monoclinic C16F8I2 (#14), at 6 gigapascals by r2SCAN+D3(BJ) → volume per atom 12.0 Å3/atom; vs lab value: C16F8I2 (P21/c) at ambient pressure: volume 15.33 Å³/atom (123 K, diffraction)
AgPtCu2 (P2/c) by GGA-PBEsol → volume per atom 13.8 Å3/atom
orthorhombic AgCNSe (#58), (010) plane strained biaxially by -1.2% by GGA-PBEsol → volume per atom 21.4 Å3/atom
TaNbCo2Al4 (P-4m2) by PET-OMat-S (machine-learned potential) → volume per atom 14.7 Å3/atom
CsLaOTe (R3m) by GGA-PBEsol → volume per atom 29.1 Å3/atom
rhombohedral ZnCdSn2O6 (#146) by GGA-PBEsol → volume per atom 11.9 Å3/atom
tetragonal YSc4Pt5 (#123) by r²SCAN → volume per atom 18.4 Å3/atom
MnPd4Pt (C2/m), +3% biaxial strain in the (001) plane by CHGNet 0.3.0 (machine-learned potential) → volume per atom 15.6 Å3/atom
tetragonal Li2MoTe4 (#121), at 1 gigapascals by rev-vdW-DF2 → volume per atom 29.9 Å3/atom
Ca2LaRuO6 (P-1) by MACE-MPA-0+D3(BJ) (machine-learned potential) (remark: doubtful) → volume per atom 13.9 Å3/atom
orthorhombic CuAu3Ag2In4Sn2 (#25) by r²SCAN → volume per atom 22.4 Å3/atom
W4S3Se5 (Pm) by r2SCAN+D3(BJ) → volume per atom 19.5 Å3/atom
triclinic C32H30O8S2 (#2) by PET-OMat-S+D3(BJ) (machine-learned potential) (remark: doubtful: the cell isn't fully relaxed) → volume per atom 9.5 Å3/atom; vs lab value: volume 9.78 Å³/atom (100 K, diffraction)
tetragonal Y2CoNi4Sn3 (#115) by PET-OMat-S (machine-learned potential) → volume per atom 18.1 Å3/atom
orthorhombic VWO4 (#26) by r²SCAN → volume per atom 11.6 Å3/atom
triclinic C6Br8O4 (#2), at 3 gigapascals by HSE06+D3 → volume per atom 18.7 Å3/atom
orthorhombic La2Pd (#62) by GGA-PBEsol → volume per atom 27.5 Å3/atom
tetragonal PdAuGa2 (#123) by GGA-PBEsol → volume per atom 15.4 Å3/atom
rhombohedral FeMn3Ni3 (#160) by GGA-PBEsol → volume per atom 10.3 Å3/atom
tetragonal Ba4Li8SnBiAs6 (#121) by r²SCAN → volume per atom 23.0 Å3/atom
TaW5Mo (Fmm2), -4.5% biaxial strain in the (001) plane by GGA-PBEsol → volume per atom 15.1 Å3/atom
orthorhombic Cu2HgSnS4 (#42) by r²SCAN → volume per atom 21.3 Å3/atom
C18H10S4 (P-1) by r2SCAN+D3(BJ) → volume per atom 11.8 Å3/atom
Cu4Al (P213) by PET-OMAD-S (machine-learned potential) → volume per atom 12.1 Å3/atom